Within LDA, Hf$_2$Zn$_2$Ga in P4/mbm, tetragonal is found to have an electronic density of states near the Fermi level (within about 0.2 eV) of 0.465 states/eV per atom.

The (110) surface of Li2CaBr4 in C2/m (16.2 Å film) was studied in HSE06, where its ionization energy equals 7.82 eV.

Within PBEsol, Sr$_2$PdAl (11-20) in R3m, rhombohedral (13.1 Å film) is found to have an E$_{surf}$ of 0.69 J m-2.

Within PET-OMat-S (machine-learned potential), Li$_2$Cu$_2$In$_8$As$_3$PS$_8$ in Pm, monoclinic is found to have a shear sound speed (polycrystalline) of 2.252 km/s and a Debye temperature derived from elastic moduli of 257.9 K.

Sc$_2$Al$_4$As$_5$Se in C2, monoclinic was studied in SOGGA, where its electronic density of states near the Fermi level (within about 0.4 eV) equals 0.214 states/eV per atom and its ΔE$_{mix}$ vs. C2/m Sc$_6$As$_5$Se and C2/m Al$_6$As$_5$Se equals 84.79 meV per atom.

Si6CGe5 in P1 was studied in optB88-vdW, where its calculated widest gap in the density of states around E$_F$ equals 0.384 eV and its calculated E$_{gap}$ (HOMO-LUMO) equals 0.384 eV.

MgHgSe$_2$ in Cm, monoclinic was studied in PBEsol, where its formation enthalpy equals -0.69 eV atom⁻¹.

In experiments on Au3Cu (phase not stated), the formation enthalpy is -16.1 kJ/mol (298 K). Au$_3$Cu in R-3m, rhombohedral was studied in LDA (remark: doubtful: it includes the strain energy of another functional's geometry), where its formation enthalpy equals 0.04 eV atom⁻¹.

K4ZnAsP in R3m was studied in revTPSS, where its formation enthalpy equals -0.42 eV atom⁻¹.

Within LAK, a neutral Sn-on-Pb antisite (next to 3 Se and 3 Te) in Pb2SnSe2Te in P3m1 (24-atom cell) (remark: doubtful: the cells may differ in a second way, such as a distortion that only some of them made, so their differences needn't come from the stated change) is found to have a calculated widest gap in the density of states around E$_F$ of 0.402 eV and a calculated E$_{gap}$ (HOMO-LUMO) of 0.402 eV.

Cs$_2$VOF$_5$ (100) in I4mm, tetragonal (9.3 Å film) was studied in r²SCAN, where its E$_{surf}$ equals 0.16 J m-2.

When VMnFeGa (alloy, disordered L2_1-type Heusler, Fe/Mn mixed 50:50, Fm-3m) is measured, the saturation moment per atom is 0.23 μB (5 K, isothermal magnetization). VMnFeGa in F-43m, cubic was studied in r²SCAN (remark: doubtful), where its net magnetic moment μ equals 1.09 μB/atom.